First-principles data

| Compound | Space group | Theory | Volume [Å³/atom] | measured |
|---|---|---|---|---|
| 1T-NbSe2 | P-3m1 | LDA | 20 | NbSe2 (P-6m2): volume 22.24 Å³/atom (diffraction) |